We ran a search for surface states (r²SCAN) on orthorhombic BeSiN$_{2}$ (remark: may differ on a face or cut of like energy) and found that its computed reach of empty surface states into the gap is 1.18 eV, its computed reach of filled surface states into the gap is 0.44 eV and its computed part of the gap that surface states fill is 1.61 eV.
When Ba2YInTe5 [Cmc21] is calculated with DFT-HSE06, the computed least direct gap is 1.40 eV. Experiment gives it a band gap of 1.36 eV (powder, diffuse reflectance).